| Compound | Space group | System | measured | Theory | Remark | Ionization potential [eV] |
|---|---|---|---|---|---|---|
| Ir2SbAsS2 | P21 | (001) facet, 5.9 Å thick film | - | GGA-PBEsol | - | 4.95 |
| GaAlN2 | P3m1 | (11-20) facet, 7.9 Å thick film | - | HSE06@PBE | - | 6.58 |
| SbAsN2 | - | nanosheet | - | GGA-PBEsol | - | 4.93 |
| InGaSb2 | Pmn21 | (100) facet, 6.7 Å thick film | - | GGA-PBEsol | - | 4.91 |
| Ga4AlAs5 | Cm | (010) facet, 8.0 Å thick film | - | HSE06@PBE | - | 5.43 |
| InTe (indium(II) telluride) | R3m | nanosheet, 1 monolayer | - | DFT-LDA | - | 5.69 |
| rutile titanium(IV) oxide | P42/mnm | (100) facet, 7.0 Å thick film | TiO2 (P42/mnm): ionisation energy 7.36 eV (single crystal, (001) face, photoelectron spectroscopy) | GGA-PBE | - | 7.76 |
| Hg2SiO4 | Fddd | nanosheet, 2-layer-thick film | - | LAK | - | 7.06 |
| SrZnPF | - | (100) surface slab, ~8 Å thick, outermost Zn replaced by Cd | - | PBE+D3(BJ) | - | 3.51 |
| AuH4CoO4 | P-1 | nanosheet, 1 monolayer | - | rVV10 | - | 3.57 |
| alpha-anhydrous magnesium chloride | R-3m | nanosheet, 1 monolayer | - | revPBE+D3(BJ) | - | 8.17 |
| ZrSiC2 | R3m | (11-20) surface, 8.2 Å film | - | GGA-PBE | - | 3.35 |
| MgI2 (magnesium diiodide) | - | nanosheet | - | HSE | - | 7.16 |
| Sn2SSe | Amm2 | sheet, 2 layers | - | HSE06@PBE | doubtful | 4.54 |
| WIrO4 | P-421m | (100) facet, 9.2 Å thick film | - | DFT-LDA | - | 5.68 |
| Mg2Zn3Te5 | R3m | (010) facet, 6.6 Å thick film | - | PBE+D3 | - | 5.44 |